{"compound": "hexagonal GaSr3PO3", "space_group": "P63/mmc", "method": "r²SCAN", "effective mass of electrons [m₀]": 0.24}
{"compound": "tetragonal SnPd2Ag", "space_group": "P4mm", "method": "HSE06", "remark": "doubtful: the cell is unstable against strain in DFT", "single-crystal elastic constant C11 [GPa]": 108.2, "single-crystal elastic constant C12 [GPa]": 118.9, "single-crystal elastic constant C13 [GPa]": 97.47, "single-crystal elastic constant C33 [GPa]": 181.3, "single-crystal elastic constant C44 [GPa]": 23.67}
{"compound": "rhombohedral SrB2HfO6", "space_group": "R-3c", "method": "SevenNet-l3i5 (machine-learned potential)", "bulk elastic modulus [GPa]": 101}
{"compound": "orthorhombic Pt4MoTa", "space_group": "Pmmm", "method": "optB86b-vdW", "density of states within about 0.2 eV of the Fermi energy [states/eV per atom]": 0.591}
{"compound": "orthorhombic YScN2", "space_group": "Pmmm", "method": "PBEsol", "remark": "without LO-TO splitting", "highest-frequency Γ mode without LO–TO splitting [cm⁻¹]": 600}
{"compound": "orthorhombic TiSr2O4", "space_group": "Pbam", "system": "in the unit cell of Sr2HfO4", "method": "r²SCAN0+SOC", "calculated band gap Eg [eV]": 5.21, "experiment": "unstrained TiSr2O4 (I4/mmm): band gap 3.25 eV (powder, photoelectrochemical photocurrent spectrum)"}
{"compound": "orthorhombic Al6NbZr", "space_group": "Cmmm", "method": "PBEsol", "mean atomic volume [Å³ per atom]": 16.4}
{"compound": "rock salt AgCl", "space_group": "Fm-3m", "method": "HSE06", "remark": "doubtful: the pseudopotential, basis or grid may have caused an error", "calculated band gap Eg [eV]": 1.77, "experiment": "band gap 3.2 eV (298 K)"}
{"compound": "cubic Cd2Cu", "space_group": "Fm-3m", "method": "HSE06", "mean atomic volume [Å³ per atom]": 20.8}
{"compound": "monoclinic Nb5W", "space_group": "C2/m", "system": "in the unit cell of WMo5", "method": "PBEsol", "remark": "without LO-TO splitting", "highest-frequency Γ mode without LO–TO splitting [cm⁻¹]": 277}
{"compound": "YTiAl", "space_group": "P4/nmm", "method": "r²SCAN", "ρ0λ along c [10⁻¹⁶ Ω m²]": 20.36}
{"compound": "tetragonal Au2IrRu", "space_group": "I-4m2", "method": "LDA", "remark": "without LO-TO splitting", "highest-frequency Γ mode without LO–TO splitting [cm⁻¹]": 204}
{"compound": "monoclinic BiPbZnSb", "space_group": "Cc", "method": "HSE06", "calculated band gap Eg [eV]": 0.00}
{"compound": "trigonal ordered PtS1.25Te0.75", "space_group": "P3m1", "method": "LDA", "density of states within about 0.4 eV of the Fermi energy [states/eV per atom]": 0.280}
{"compound": "MgLaAgP2", "space_group": "P3m1", "method": "PBEsol", "single-crystal elastic constant C13 [GPa]": 49.56, "single-crystal elastic constant C33 [GPa]": 134.2, "single-crystal elastic constant C44 [GPa]": 42.14, "Poisson's ratio (Voigt–Reuss–Hill average)": 0.260, "longitudinal wave velocity of the polycrystalline aggregate [km s⁻¹]": 5.220, "transverse elastic wave velocity in the polycrystal [km s⁻¹]": 2.973}
{"compound": "TaWNb2C4", "space_group": "Pmm2", "system": "on the lattice of TaWMo2C4", "method": "r²SCAN", "mean nearest-neighbour distance [Å]": 2.185, "⟨dNN⟩ (Nb site, 6-fold coordination) [Å]": 2.231}